Simulation summary

| crystal | space group | method | result | experimental value |
|---|---|---|---|---|
| YSb3Se6 | P21/m | HSE | computed least direct gap 1.06 eV; computed band gap with spin-orbit coupling 0.94 eV | - |
| PdSnIrSbS2 | Pca2_1 | HSE | computed least direct gap 0.87 eV; computed band gap with spin-orbit coupling 0.90 eV | - |
| byströmite (magnesium antimonate) | - | HSE | computed least direct gap 3.27 eV | optical gap = 4.05 eV (the middle of three measurements from 3.86 to 4.3 eV, at an unstated temperature) |
| ordered Mg0.75Zn0.25O | I-43m | HSE | computed least direct gap 5.59 eV; density 4.47 g/cm³; energy above competing phases 31 meV/atom | - |